Formula & Symmetry & Case & Method & Atomic volume [Å3/atom] & expt. \\
\hline
FeAlF₅ & Immm & +2.25% uniaxial strain along [010] & PET-OMat-S (machine-learned potential) & 13 & unstrained FeAlF5 (Immm): volume 11.71 Å³/atom (diffraction) \\
orthorhombic tridymite (SiO2) & C2221 & +1.5% uniaxial strain along [010] & Tersoff (force field) & 16 & unstrained SiO2 (C2221): volume 15.08 Å³/atom (diffraction) \\
VNb5N6 & P-6m2 & - & PET-OMAD-S (machine-learned potential) & 10 & - \\
Ag₁₁CuSn₄ & Amm2 & +0.8% biaxial strain in the (001) plane & PET-OMat-S (machine-learned potential) & 19 & - \\
BaHgPb & C2/m & - & PBEsol & 32 & - \\
ordered Sc₀.₂₅Al₀.₇₅N & Pm3̄m & - & PBE & 9 & - \\
ordered Au₃Ga₀.₅Al₀.₅F₆ & R3̄m & at 10 GPa & MACE-MPA-0 (machine-learned potential) & 13 & - \\
GaAl3O6 & R3 & +1% uniaxial strain along [11-20] & PET-OMAD-S (machine-learned potential) & 9 & - \\
YAl5N6 & R32 & - & LDA & 11 & - \\
ordered Hf₀.₂₅Zr₀.₂₅Ti₀.₅O₂ & Cm & -1% uniaxial strain along [010] & r2SCAN & 13 & - \\
MgCdZnTe₃ & P3m1 & +1% biaxial strain in the (0001) plane & r2SCAN & 33 & - \\
ordered Cd₀.₅Zn₀.₅MnTe₂ & R3m & +0.8% uniaxial strain along [11-20] & PBE & 33 & - \\